Computed values

Compound & Space group & System & measured & Method & Theoretical band gap [eV] \\
\hline
karrooite (MgTi$_2$O$_5$) & Cmcm & +3.6% shear strain between [010] and [100] & unstrained MgTi2O5 (Cmcm): band gap 3.6 eV (298 K) & DFT-LDA & 2.75 \\
HfNiSi$_2$ & Cmcm & - & - & DFT (PBEsol) & 0.00 \\
thortveitite (Sc2Si2O7) & C2/m & - & - & r2SCAN meta-GGA & 4.94 \\
CsAlTe2 & Immm & at 8 GPa & - & HSE06 hybrid DFT & 1.74 \\
Cs2 F6 In1 Rb1 & Fm$\bar{3}$m & - & - & HSE06 hybrid DFT & 7.49 \\
K$_2$O & Pnma & - & - & DD-r2SCANH & 5.13 \\
CH$_4$N$_2$Te & P2$_1$2$_1$2 & at 0.5 GPa & - & HSE06+D3 & 2.92 \\
AlSiSb & P3m1 & -3% biaxial strain in the (11-20) plane & - & DFT (PBEsol) & 0.00 \\
Cd$_3$SnS$_3$Te & Amm2 & - & - & WC & 0.00 \\
ordered Cd$_{0.2}$Zn$_{0.8}$S$_{0.4}$Se$_{0.6}$ & Imm2 & -1% biaxial strain in the (100) plane & - & HSE06 hybrid DFT & 2.35 \\
Ta$_5$WRu$_4$ & P4/mmm & - & - & HSEsol & 0.00 \\
C$_{10}$H$_{10}$I$_2$CdN$_6$O$_2$ & P$\bar{1}$ & - & - & HSE06+D3(BJ) & 2.75 \\
Al$_6$Te$_2$Se$_3$S & P3m1 & +1% biaxial strain in the (0001) plane & - & HSEsol & 1.71 \\
InSbF$_6$ & C2/m & +1.5% uniaxial strain along [100] & - & r2SCAN meta-GGA & 3.37 \\
TaTe2 & P-6m2 & - & TaTe2 (C2/m): band gap 0 eV (metallic, no gap) & HSE06+D3(BJ) & 0.00 \\
Ba$_2$CaSe$_3$ & P$\bar{3}$m1 & - & - & TASK & 3.30 \\